Simulation summary

Task: estimate the r²SCAN result for BaZnSnSe₄ in P4mm, tetragonal.
Answer: crystallographic density D_x 5.49 g/cc, E_compound − E_competing phases 218 meV/atom, cohesive energy E_c 3.33 eV atom⁻¹ and electronic density of states at the Fermi level N(E_F) 0.19 per eV per atom
Measurements on BaZnSnSe4 (orthorhombic) find a density of 5.081 g/cm³ (calculated from X-ray cell).

Task: estimate the r²SCAN result for SrFeF5 in C2/c.
Answer: elastic shear modulus 25 GPa and Young's modulus E 68 GPa

Task: estimate the r2SCAN+rVV10 result for Cu₂SiO₃(SeO₃) in P1̄, triclinic.
Answer: heat of formation -1.45 eV atom⁻¹

Q: What does r²SCAN give for YMo4N5 in Pmma?
A: The heat of formation is -0.85 eV atom⁻¹.

Q: What does r2SCAN+rVV10 give for Ga5BiP4 in P1?
A: The heat of formation is -0.38 eV atom⁻¹.

Q: What does r²SCAN give for LiBa₄YIr₂O₁₂ in R3̄m, rhombohedral?
A: The heat of formation is -2.37 eV atom⁻¹.

Task: estimate the r²SCAN result for hieratite (KSF).
Answer: elastic shear modulus 12 GPa and Young's modulus E 31 GPa

Task: estimate the HSE result for Cu₅BeTe₈Cl₈ in Ibam, orthorhombic.
Answer: calculated minimum direct energy gap 1.17 eV

Q: What does GGA-PBEsol give for ordered Hf₀.₅Ti₀.₅ in Pm3̄m, cubic?
A: The volume per atom is 19.1 Å3/atom.

Task: estimate the rev-vdW-DF2 result for BeBr2 in Pmc21.
Answer: calculated electronic band gap 4.42 eV

Task: estimate the r2SCAN+U result for beta-dinickel diphosphate.
Answer: calculated electronic band gap 4.04 eV

Q: What does r2SCAN+rVV10 give for NdAlBi₂ in P1̄, triclinic?
A: The crystallographic density D_x is 8.92 g/cc, the E_compound − E_competing phases is 54 meV/atom and the electronic density of states at the Fermi level N(E_F) is 0.37 per eV per atom.

Task: estimate the r2SCAN+rVV10 result for Cu₂Zn₃S₄ in P6₃/mmc, hexagonal.
Answer: heat of formation -0.55 eV atom⁻¹

Q: What does r²SCAN give for RbAu (rubidium auride) in P4̄3n, cubic?
A: The volume per atom is 36.3 Å3/atom.
As measured, RbAu (Pm-3m) has a volume of 34.41 Å³/atom (293 K, diffraction).

Q: What does r²SCAN give for TiV2Mn4Ga in I4/mmm?
A: The volume per atom is 13.2 Å3/atom.

Task: estimate the r²SCAN result for Sc2O3 in R-3c (no spin).
Answer: calculated minimum direct energy gap 4.86 eV
In the lab, Sc2O3 (Ia-3) shows a band gap of 5.9 eV (single crystal).

Q: What does r²SCAN give for Sr4NiRuO8 in Cmmm?
A: The heat of formation is -2.35 eV atom⁻¹.

Q: What does r2SCAN+rVV10 give for PtSn3O5 in C2/c?
A: The heat of formation is -1.65 eV atom⁻¹.

Q: What does r²SCAN give for MgCu₂ in Fd3̄m, cubic?
A: The volume per atom is 14.0 Å3/atom.
As measured, it has a volume of 14.42 Å³/atom (diffraction).

Q: What does r²SCAN give for TaSi in C2/m, monoclinic?
A: The crystallographic density D_x is 11.27 g/cc, the E_compound − E_competing phases is 129 meV/atom, the cohesive energy E_c is 6.76 eV atom⁻¹ and the electronic density of states at the Fermi level N(E_F) is 0.26 per eV per atom.

Q: What does HSE give for RhSCl in P3m1?
A: The calculated electronic band gap is 2.58 eV.

Q: What does r2SCAN+rVV10 give for Cu2Ni3S4 in P321?
A: The maximum local magnetic moment is 1.21 Bohr magnetons.

Task: estimate the HSE result for GeSi2H in P-1.
Answer: calculated minimum direct energy gap 1.91 eV

Task: estimate the r²SCAN result for GeRu₂O₅ in Cmc2₁, orthorhombic.
Answer: maximum local magnetic moment 0.99 Bohr magnetons, volume magnetization μ_0M 0.04 T and absolute spin polarisation at the Fermi level 11 %